First-principles data

| formula | space group | system | functional | remark | result | experimental value |
|---|---|---|---|---|---|---|
| CsAl3SnSb2 | Ama2, no. 40 | - | r2SCAN | - | bulk modulus 40 GPa | - |
| Li3V7Pd2 | P4/mmm, no. 123 | - | r2SCAN | - | states at Fermi level 0.88 per eV per atom | - |
| GaSn2Ge2 | I-4, no. 82 | - | r2SCAN+rVV10 | - | density 5.51 g/cm³; energy above competing phases 79 meV/atom; cohesive energy 3.54 eV/atom; states at Fermi level 0.40 per eV per atom | - |
| selenium(IV) oxide | P212121, no. 19 | (210) surface plane | r2SCAN+rVV10 | - | surface energy 0.30 J/m2 | - |
| MgAl2TiN4 | Pmn21, no. 31 | - | r2SCAN, for one domain at 0 K | - | size of the longitudinal piezoelectric coefficient d along c 11.1 pC/N | - |
| Tl3TeO6 | R3, no. 146 | - | r2SCAN | - | energy of formation -0.84 eV/atom | - |
| trithorium tetranitride | I-43d, no. 220 | - | r2SCAN+rVV10 | - | net moment 0.00 μB/atom | - |
| MgIn | I41/a, no. 88 | without spin polarization | r2SCAN | - | volume 24.0 Å³/atom | MgIn (P4/mmm): volume 23.03 Å³/atom (diffraction) |
| GaSbO4 | Cmmm | - | r2SCAN, at 300 K with vibrations | - | volume at 300 K with vibrations by r2SCAN 10.87 Å³ per atom | - |
| NaCaIn4N4 | P2/m | - | r2SCAN+rVV10 | - | bulk modulus 93 GPa | - |
| LiMg2GeO3N | Pmn21 | - | HSE06 | - | net moment 0.00 μB/atom | - |
| HgWS2 | R3m, no. 160 | - | HSE06 | - | calculated least direct gap 0.34 eV | - |
| LiAl2GeAs | P3m1, no. 156 | temperature: 300 | Boltzmann equation in PET-MAD, on a structure that the potential relaxed and DFT didn't | - | share of the lattice thermal conductivity that is tunnelling between modes at 300 K by the Boltzmann equation in a learned potential 5.58 %; share of the heat-carrying phonons' scattering that is by four-phonon collisions at 300 K by the Boltzmann equation in a learned potential 16.8 %; free path beyond which half of the heat is carried at 300 K by the Boltzmann equation in a learned potential 11.3 nm; lattice thermal conductivity along a at 300 K by the Boltzmann equation in a learned potential 3.37 W/(m K); lattice thermal conductivity along b at 300 K by the Boltzmann equation in a learned potential 3.37 W/(m K); lattice thermal conductivity along c at 300 K by the Boltzmann equation in a learned potential 0.95 W/(m K) | - |
| Sc2TcCu | Fm-3m, no. 225 | - | r2SCAN+rVV10 | - | volume 16.6 Å³/atom | - |
| Y2ThRu6 | C2/c, no. 15 | - | r2SCAN | - | spin polarisation of the current, negative for the minority spin 0.00 %; lowest plasma frequency of any direction 2.70 eV; highest plasma frequency of any direction 3.95 eV; resistivity times mean free path 14.7 10⁻¹⁶ Ω m²; resistivity times mean free path, along the best axis 9.4 10⁻¹⁶ Ω m²; resistivity times mean free path, along the worst axis 21.4 10⁻¹⁶ Ω m² | - |
| Ba3SnS | Pnma, no. 62 | - | HSEsol | - | calculated least direct gap 1.08 eV; density 4.61 g/cm³; energy above competing phases 32 meV/atom | - |
| Ca4TlPb3 | Cmmm, no. 65 | - | r2SCAN | - | volume 29.2 Å³/atom | - |
| Sr2Sn | Pnma, no. 62 | - | HSE06 | - | calculated band gap 0.59 eV | - |
| HgInAlSe4 | I-4, no. 82 | - | AMSET without the carriers' screening of phonons (r2SCAN's bands fitted to HSE06's, with spin-orbit coupling) | - | mobility of holes at 600 K by AMSET 9 cm²/(V s); peak power factor with holes at 600 K by AMSET 4.2 μW/(cm K²); Seebeck coefficient with 10¹⁹ holes per cm³ at 600 K by AMSET 333 μV/K; peak figure of merit with holes at 600 K for an assumed lattice 0.17; mobility of holes at 600 K by AMSET along the second-best axis 10 cm²/(V s); rate at which polar phonons scatter holes in the pure crystal at 600 K 228.9 per ps | - |
| In8Sn2O15 | C2/c | (201) surface | r2SCAN | - | work function 4.73 eV | - |
| C49 zirconium disilicide | - | - | r2SCAN, harmonic | - | lowest optical phonon at Γ (negative if imaginary) by r2SCAN 155 cm⁻¹; highest phonon at Γ without the LO shift by r2SCAN 452 cm⁻¹; lowest phonon among the waves that double the cell (negative if imaginary) by r2SCAN 99 cm⁻¹; most imaginary phonon (negative, or 0 if there is none) by r2SCAN 0 cm⁻¹; top of the phonon spectrum by r2SCAN 455 cm⁻¹; mean phonon frequency by r2SCAN 257 cm⁻¹ | - |
| (ClF2)(PF6) | P-1, no. 2 | (11-1) surface plane | r2SCAN+rVV10 | may be polar | surface energy 0.29 J/m2 | - |
| beryllium telluride | P42/mnm, no. 136 | - | r2SCAN | - | energy of formation -0.40 eV/atom | - |
| TiV2O7 | P21/c, no. 14 | - | r2SCAN+U | - | energy of formation -2.59 eV/atom | - |